DFT results

V4O7F in Cm
functional: r2SCAN+U
calculated Eg (direct): 0.60 eV

BaEu2PdO5 in P4/mbm
functional: DFT-PBEsol
PBEsol band gap excluding f states (at the Hubbard-I valence): 2.2 eV

Gd₂HgPd₄Pt in Pmmm
functional: DFT-r2SCAN
enthalpy of formation: -0.82 eV atom⁻¹

Ba₄I₂O₃ in Ibam
functional: DFT-r2SCAN
net magnetization: 0.00 μB per atom

Cr₂F₆Li in P4₂/mmc
functional: r2SCAN+U
ρ: 3.15 g cm⁻³

CuFe2S3 in Cc
functional: r2SCAN linear response, Monte Carlo
antiferromagnetic ordering temperature T_N from linear-response exchange parameters: 1027 K

Li₂Mn₃NiO₈ in R3̄m
functional: r2SCAN+rVV10
maximum local magnetic moment: 2.51 μ_B
volume magnetization μ0M: 0.61 T
energy change from FM to the most stable non-FM ordering: -43 meV per magnetic atom
lab value: LiNi0.5Mn1.5O4 (alloy, spinel): saturation moment per atom = 0.469 μB (4.2 K); LiNi0.5Mn1.5O4 (cation-ordered cubic spinel, P4332): ordered moment = 2.8 μB (for Mn, 5 K, neutron powder diffraction)

EuHfO3 in Pnma
functional: DFT-PBE
volume per atom: 13.8 Å^3/atom

B₂FGaO₅Pb in Pmn2₁
functional: DFT-PBE
enthalpy of formation: -2.10 eV atom⁻¹

CsF₆Ni₂Rb in P4/mmm
functional: r2SCAN+U
ρ: 5.29 g cm⁻³
energy above the convex hull of competing phases: 29 meV atom⁻¹

BaLa₃PS₄ in Cmc2₁
functional: DFT-PBE
calculated Eg (direct): 1.08 eV

ε-O₅PV in Cc
functional: DFT-HSE06
calculated Eg (direct): 3.34 eV

ScMoF6 in R-3, bands: r2scan
functional: DFT-r2SCAN
bandwidth W of the frontier d states: 0.27 eV
largest hopping integral in the frontier d bands: 0.030 eV
spread in frontier d-orbital energies εd: 0.01 eV

AgCuF₈ in C2/m
functional: DFT-PBE
enthalpy of formation: -0.91 eV atom⁻¹

Cu₄Li₄MnP in P4/n
functional: DFT-r2SCAN
enthalpy of formation: -0.12 eV atom⁻¹

TiFeNiGa in F-43m
functional: DFT-r2SCAN
enthalpy of formation: -0.41 eV atom⁻¹